1. tetragonal ordered InP₀.₅As₀.₅ (space group P4̄m2, No. 115): PET-OMAD-S (machine-learned potential) (remark: without LO-TO splitting) maximum zone-center phonon frequency (no LO-TO splitting) 297 cm-1
2. rock-salt HfN: GGA-PBE (remark: without LO-TO splitting) maximum zone-center phonon frequency (no LO-TO splitting) 487 cm-1
3. Janus SSeSn, +3% (0001) biaxial strain: SevenNet-l3i5+D3(BJ) (machine-learned potential) (remark: without LO-TO splitting) maximum zone-center phonon frequency (no LO-TO splitting) 285 cm-1
4. tetragonal ordered Mg₀.₅Hg₀.₅S (space group P4̄m2, No. 115): GGA-PBEsol (remark: without LO-TO splitting) maximum zone-center phonon frequency (no LO-TO splitting) 346 cm-1
5. fluorite-type CoSi₂ (space group Fm3̄m, No. 225), -0.75% [001] uniaxial strain: GFN1-xTB (tight binding) (remark: without LO-TO splitting) maximum zone-center phonon frequency (no LO-TO splitting) 339 cm-1
6. B1 ClLi: GGA-PBEsol (remark: without LO-TO splitting) maximum zone-center phonon frequency (no LO-TO splitting) 209 cm-1; vs experimental value: ClLi (Fm-3m): highest zone-centre phonon = 201 cm⁻¹ (film, far-infrared transmission)
7. zinc-blende SZn (space group F4̄3m, No. 216), -3% [001] uniaxial strain: GGA-PBEsol (remark: without LO-TO splitting) maximum zone-center phonon frequency (no LO-TO splitting) 285 cm-1; vs experimental value: unstrained SZn (F-43m): highest zone-centre phonon = 278 cm⁻¹ (at 16 K, by Raman scattering)
8. trigonal MoNbSi (space group P3m1, No. 156): GGA-PBEsol (remark: without LO-TO splitting) maximum zone-center phonon frequency (no LO-TO splitting) 417 cm-1
9. rock-salt ZrC (space group Fm-3m), at 3 GPa: GGA-PBEsol (remark: without LO-TO splitting) maximum zone-center phonon frequency (no LO-TO splitting) 453 cm-1; vs experimental value: ZrC (Fm-3m) at ambient pressure: zone-centre TO phonon = 13 THz, or 434 cm⁻¹ (zone-centre optical mode, TO and LO not distinguished)
10. rhombohedral Al₂Ta₃W₃ (space group R32, No. 155): EAM (force field) (remark: without LO-TO splitting) maximum zone-center phonon frequency (no LO-TO splitting) 272 cm-1
11. hexagonal Cu₂InSb (space group P6̄m2, No. 187): r2SCAN meta-GGA (remark: without LO-TO splitting) maximum zone-center phonon frequency (no LO-TO splitting) 227 cm-1
12. chalcopyrite AgGaSe₂ (space group I4̄2d, No. 122): PET-OMAD-S (machine-learned potential) (remark: without LO-TO splitting) maximum zone-center phonon frequency (no LO-TO splitting) 234 cm-1; vs experimental value: highest zone-centre phonon = 254.8 cm⁻¹ (Raman scattering)
13. Ti2CuAl (space group I4/mmm): MACE-MPA-0 (machine-learned potential) (remark: without LO-TO splitting) maximum zone-center phonon frequency (no LO-TO splitting) 322 cm-1
14. Mg3Sb2 (space group P-3m1), -0.5% uniaxial strain along [11-20]: PET-MAD-S 1.6+D3(BJ) (machine-learned potential) (remark: without LO-TO splitting) maximum zone-center phonon frequency (no LO-TO splitting) 256 cm-1
15. CsCl-type RuZr, -3% (001) biaxial strain: WC (remark: without LO-TO splitting) maximum zone-center phonon frequency (no LO-TO splitting) 205 cm-1
16. NaNbS2 (space group P63/mmc), -1.5% uniaxial strain along [0001]: GGA-PBEsol (remark: without LO-TO splitting) maximum zone-center phonon frequency (no LO-TO splitting) 422 cm-1
17. calcite-type ScBO3 (space group R-3c), at 3 GPa: GGA-PBEsol (remark: without LO-TO splitting) maximum zone-center phonon frequency (no LO-TO splitting) 1229 cm-1
18. delafossite CuGaO₂ (space group R3̄m, No. 166): GGA-PBEsol (remark: without LO-TO splitting) maximum zone-center phonon frequency (no LO-TO splitting) 705 cm-1; vs experimental value: highest zone-centre phonon = 729 cm⁻¹ (rhombohedral delafossite, Raman spectroscopy)
19. CsCl-type YZn, +1.5% [001] uniaxial strain: MACE-MPA-0 (machine-learned potential) (remark: without LO-TO splitting) maximum zone-center phonon frequency (no LO-TO splitting) 130 cm-1
20. zinc-blende BP (space group F-43m), +1% uniaxial strain along [111]: GGA-PBEsol (remark: without LO-TO splitting) maximum zone-center phonon frequency (no LO-TO splitting) 809 cm-1; vs experimental value: unstrained BP (zinc blende, F-43m): highest zone-centre phonon = 794 cm⁻¹ (300 K, Raman scattering)
21. cubic AlCo (space group Pm3̄m, No. 221), with the lattice vectors of IrAl: MACE-MPA-0 (machine-learned potential) (remark: without LO-TO splitting) maximum zone-center phonon frequency (no LO-TO splitting) 199 cm-1
22. zinc-blende AlAs (space group F-43m), +4.5% uniaxial strain along [001]: GFN1-xTB (tight binding) (remark: without LO-TO splitting) maximum zone-center phonon frequency (no LO-TO splitting) 331 cm-1; vs experimental value: unstrained AlAs (zinc blende, F-43m): highest zone-centre phonon = 363 cm⁻¹ (Raman)
23. D022 Al₃V (space group I4/mmm, No. 139), -2.4% [110] uniaxial strain: GGA-PBEsol (remark: without LO-TO splitting) maximum zone-center phonon frequency (no LO-TO splitting) 435 cm-1
24. merenskyite (PdTe₂): GGA-PBEsol (remark: without LO-TO splitting) maximum zone-center phonon frequency (no LO-TO splitting) 184 cm-1
25. B2 CuPd (space group Pm3̄m, No. 221): PET-OMat-S (machine-learned potential) (remark: without LO-TO splitting) maximum zone-center phonon frequency (no LO-TO splitting) 209 cm-1
26. rhombohedral CCaN₂ (space group R3̄m, No. 166), under an applied pressure of 5 GPa: GGA-PBEsol (remark: without LO-TO splitting) maximum zone-center phonon frequency (no LO-TO splitting) 2096 cm-1; vs experimental value: CCaN2 (R-3m) at ambient pressure: highest zone-centre phonon = 2031 cm⁻¹ (powder, IR absorption)
27. IrO2 (space group P42/mnm), at 9 GPa: GGA-PBEsol (remark: without LO-TO splitting) maximum zone-center phonon frequency (no LO-TO splitting) 801 cm-1; vs experimental value: IrO2 (rutile, P42/mnm) at ambient pressure: highest zone-centre phonon = 752 cm⁻¹ (A1g, highest of Raman-active modes only, Raman scattering)
28. rock-salt SeSr (space group Fm3̄m, No. 225): GGA-PBEsol (remark: without LO-TO splitting) maximum zone-center phonon frequency (no LO-TO splitting) 137 cm-1; vs experimental value: zone-centre TO phonon = 141 cm⁻¹
29. cubic antiperovskite BiCa₃N: PET-OMAD-S (machine-learned potential) (remark: without LO-TO splitting) maximum zone-center phonon frequency (no LO-TO splitting) 312 cm-1
30. fluorite-type NbH2 (space group Fm-3m), +1.2% uniaxial strain along [001]: GGA-PBEsol (remark: without LO-TO splitting) maximum zone-center phonon frequency (no LO-TO splitting) 1294 cm-1
31. cubic Mo₂RuW (space group Fm3̄m, No. 225): GGA-PBE (remark: without LO-TO splitting) maximum zone-center phonon frequency (no LO-TO splitting) 173 cm-1
32. InAlN2 (space group P3m1): GGA-PBEsol (remark: without LO-TO splitting) maximum zone-center phonon frequency (no LO-TO splitting) 755 cm-1